First-principles data

## ordered Si0.5Ge0.5 [Pm], -1% [001] uniaxial strain
GGA-PBEsol results
longest distance from Si to its first shell of neighbours: 2.415 Å
mean transverse strain: 0.215 %

## ordered SnSSe0.5Te0.5 [P3m1]
PBE+D3(BJ) results
formation energy: -0.35 eV/atom

## WTiO4 [Cmmm], -1% equibiaxial strain in (010)
PET-OMat-S (machine-learned potential) results
remark: doubtful: it relaxed to a cell whose proportions differ from the given one's by over 8%
volume: 11.4 Å³/atom

## ordered InSe0.75S0.25 [P3m1], +1.5% equibiaxial strain in (0001)
PBE+D3(BJ) results
lattice constant a: 4.043 Å
lattice constant c: 16.39 Å
density: 5.215 g/cm³
mean distance to the nearest neighbour: 2.637 Å
shortest distance from Se to its first shell of neighbours: 2.657 Å
longest distance from Se to its first shell of neighbours: 2.660 Å

## rock-salt ZrN [Fm-3m]
LDA results
formation energy: -2.19 eV/atom
experiment: formation enthalpy -87 kcal/mol, or -1.89 eV/atom (298 K)

## HfZr2TaSe8 [C2/m], applied [001]–[010] shear of +1.2%
PBE+D3(BJ) results
remark: doubtful
density of states within about 0.4 eV of the Fermi level: 0.283 states/eV per atom

## NaBaZrBiO6 [F-43m], (001)-plane biaxial strain: +1%, cell clamped out of plane
GGA-PBEsol results
remark: doubtful
mean electron effective mass: 0.34 m_e

## Heusler MnNi2Al
WC results
net magnetic moment: 1.00 μB/atom

## AlBNP [P-6m2], +1% [11-20] uniaxial strain
PBE0@PBE results
theoretical band gap: 0.99 eV

## MoP [P63/mmc], +3% equibiaxial strain in (0001)
LDA results
volume: 14.5 Å³/atom
experiment: unstrained MoP (P-6m2): volume 14.35 Å³/atom (diffraction)

## MgLiSn [F-43m]
PET-OMat-S (machine-learned potential) results
bulk modulus: 43 GPa

## PtPdCl8 [Imm2]
RPBE results
elastic Debye temperature: 166.1 K

## MnFeNi6 [P4/mmm]
SevenNet-0 (machine-learned potential) results
lowest optical phonon at the zone centre (negative if imaginary): 120.9 cm⁻¹

## Ag2PdSn [Pm], +1.6% [100] uniaxial strain
GGA-PBE results
volume: 18.4 Å³/atom

## ordered InP0.5As0.5 [R3m], +1.5% equibiaxial strain in (0001)
GGA-PBEsol results
volume: 27.4 Å³/atom

## VAsO5 [P-1]
LDA results
remark: doubtful
mean electron effective mass: 5.39 m_e

## CdSnSi2O6 [C2/c]
LDA results
mean electron effective mass: 1.69 m_e

## V8CN [P4/mmm], under 9 GPa pressure
GGA-PBE results
theoretical band gap: 0.00 eV

## LaLiTi2O6 [P4/mmm]
HSE03 results
theoretical band gap: 3.20 eV

## CSi2O6 [C222]
SevenNet-0 (machine-learned potential) results
formation energy: -2.14 eV/atom

## ordered Hf0.5Zr0.5O2 [P-4m2], uniaxial [110] strain of +3%, laterally clamped
SCAN results
mean electron effective mass: 0.86 m_e

## PbCuO2 [P4/mmm]
GGA-PBE results
lowest optical phonon at the zone centre (negative if imaginary): -78.58 cm⁻¹

## Sn2GePb [Pmm2]
GGA-PBEsol results
density: 6.506 g/cm³
mean distance to the nearest neighbour: 2.736 Å
lattice constant a: 4.504 Å
lattice constant b: 4.546 Å
lattice constant c: 6.447 Å
mean distance from the Pb site to its 4 nearest neighbours: 2.806 Å

## In2GaP3 [Imm2]
GGA-PBE results
lowest optical phonon at the zone centre (negative if imaginary): 69.36 cm⁻¹

## IrPt4Al7 [P2/m], under 16 GPa pressure
GGA-PBE results
theoretical band gap: 0.00 eV

## Ta2WS6 [Cm], +2.25% equibiaxial strain in (001)
PBE+D3(BJ) results
density of states within about 0.2 eV of the Fermi level: 0.550 states/eV per atom
energy relative to the unstrained cell: 14.53 meV/atom
mean in-plane stress, positive in tension: 5.707 GPa

## CaMgHf2P4 [P4/mmm]
GGA-PBE results
formation energy: -0.97 eV/atom

## HfZr4N5 [R-3m], +3% uniaxial strain along [0001], other dimensions held
PET-MAD-S 1.6 (machine-learned potential) results
energy relative to the unstrained cell: 11.11 meV/atom
uniaxial stress, positive in tension: 9.732 GPa

## CuAsF4 [Cmmm], under 6 GPa pressure
GGA-PBE results
volume: 13.2 Å³/atom

## Ti2CoCu [P4/mmm]
WC results
density of states within about 0.2 eV of the Fermi level: 1.234 states/eV per atom
mean Fermi velocity: 2.290 10⁵ m/s
spin polarisation near the Fermi level: 5.80 %
largest spin moment on one atom: 0.639 μB

## YScAl2N4 [P4/mmm]
GGA-PBEsol results
volume: 11.0 Å³/atom

## Na2PdC2 [P-3m1], at 10 GPa
BLYP results
hole mass (harmonic mean over directions): 1.771 m_e